* CuSiO3 [Pmma]: PBE+D3(BJ) (remark: not the ground state) total magnetic moment per atom 0.2 Bohr magnetons per atom
* CeLaTeI2 [R3m]: LDA total magnetic moment per atom 0.2 Bohr magnetons per atom
* tetrataenite (NiFe), (110) surface plane, 5.2 Å film: PBEsol total magnetic moment per atom 1.8 Bohr magnetons per atom
* B2 VFe (110) surface, 16.1 Å film: PBEsol total magnetic moment per atom 0.2 Bohr magnetons per atom
* Mn3FeTe4 [P-3m1]: optB88-vdW total magnetic moment per atom 1.5 Bohr magnetons per atom
* rutile MnO2 (001) surface, 5.7 Å film: PW91 (remark: not the ground state) total magnetic moment per atom 1.0 Bohr magnetons per atom
* L12 Ni3Fe (111) surface, 6.1 Å film: PBE total magnetic moment per atom 1.2 Bohr magnetons per atom
* Co4Al3Fe [Im-3m]: PW91 total magnetic moment per atom 0.6 Bohr magnetons per atom
* Ti3O5 (001) surface [Cmcm], 14.9 Å film: PBEsol total magnetic moment per atom 0.0 Bohr magnetons per atom
* CrTaTe4 [Pmn21], 2D sheet, 1 layer: r²SCAN+rVV10 total magnetic moment per atom 0.5 Bohr magnetons per atom
* VAlO3 [R-3]: vdW-DF2 total magnetic moment per atom 0.4 Bohr magnetons per atom
* MnFeCo2 [P4mm], (110) surface, 5.1 Å film: LDA total magnetic moment per atom 2.2 Bohr magnetons per atom
* FeCoNi [I4mm]: PBEsol total magnetic moment per atom 1.6 Bohr magnetons per atom [measured: Fe0.333Co0.333Ni0.333 (alloy, Fm-3m): saturation moment per atom 1.702 μB (5 K, SQUID magnetometry)]
* CoNiCu [P3m1]: PBE total magnetic moment per atom 0.7 Bohr magnetons per atom
* MnZnPd2 [Pmmm]: PW91 total magnetic moment per atom 1.1 Bohr magnetons per atom
* MnCoS2 [P-3m1]: PBEsol total magnetic moment per atom 0.6 Bohr magnetons per atom
* Cu4SeSO10 [Cm]: PBE total magnetic moment per atom 0.0 Bohr magnetons per atom
* 1T-CrTe2 [P-3m1], sheet, 2 layers: PBE total magnetic moment per atom 0.8 Bohr magnetons per atom
* Ti2AlGaO6 [R3]: RPBE total magnetic moment per atom 0.2 Bohr magnetons per atom
* Co [Fm-3m], (111) surface, 10.2 Å film: PW91 total magnetic moment per atom 1.6 Bohr magnetons per atom
* HfZrV2S8 [P1]: mBJ total magnetic moment per atom 0.2 Bohr magnetons per atom
* PtCoCu4Ni2 [P4/mmm]: r²SCAN+rVV10 total magnetic moment per atom 0.4 Bohr magnetons per atom
* CdCl2-type CoCl2: PBE total magnetic moment per atom 1.0 Bohr magnetons per atom
* α-Fe: PBEsol total magnetic moment per atom 2.1 Bohr magnetons per atom [measured: saturation moment per atom 2.22 μB (bulk)]